stannite copper cadmium germanium selenide, biaxially strained by +0.75% in the (110) plane
functional: PET-OMAD-S (machine-learned potential)
volume per atom: 22.8 Å^3/atom

silver aluminum disulfide in P3m1, -1% [1-100] uniaxial strain
functional: DFT-r2SCAN
hole effective mass m_h* harmonically averaged over directions: 0.766 m₀
energy relative to the unstrained structure: 0.649 meV per atom
uniaxial tensile stress (negative in compression): -1.176 GPa

beta-SbO2 in C2/c
functional: DFT-PBEsol
E_form: -1.49 eV per atom
experimental value: Sb2O4 (phase not stated): formation enthalpy = -213 kcal/mol (298 K)

zinc-blende mercuric telluride
functional: MACE-MPA-0 (machine-learned potential)
isotropic shear modulus μ (Hill approximation): 14.54 GPa
polycrystalline Young's modulus (Hill): 38.70 GPa
ΔE relative to P3121: -148.5 meV per atom
isotropic Poisson ratio (VRH): 0.331
isotropic aggregate V_P: 2.796 km s⁻¹
polycrystalline transverse sound velocity: 1.406 km s⁻¹
experimental value: shear modulus = 14.7 GPa, Young's modulus = 39.4 GPa (290 K, Hill average from single-crystal stiffnesses), Poisson's ratio = 0.344 (isotropic average of measured elastic constants), longitudinal speed of sound = 2.76 km/s (298 K)

MgZnSe2 in P3m1
functional: DFT-PBEsol
electron band mass: 0.13 m₀

Sn5ZnO6 in Pmm2, +1% [010] uniaxial strain
functional: r2SCAN+D3(BJ)
volume per atom: 17.1 Å^3/atom

Ti2Ni2InP in R3m
functional: DFT-r2SCAN
volume per atom: 15.4 Å^3/atom

Cd5S2SeTe2 in R3m
functional: Stillinger-Weber (force field)
single-crystal elastic constant C44: 26.12 GPa
isotropic Poisson ratio (VRH): 0.270
isotropic aggregate V_P: 3.928 km s⁻¹
polycrystalline transverse sound velocity: 2.206 km s⁻¹
Θ_D (elastic): 238.4 K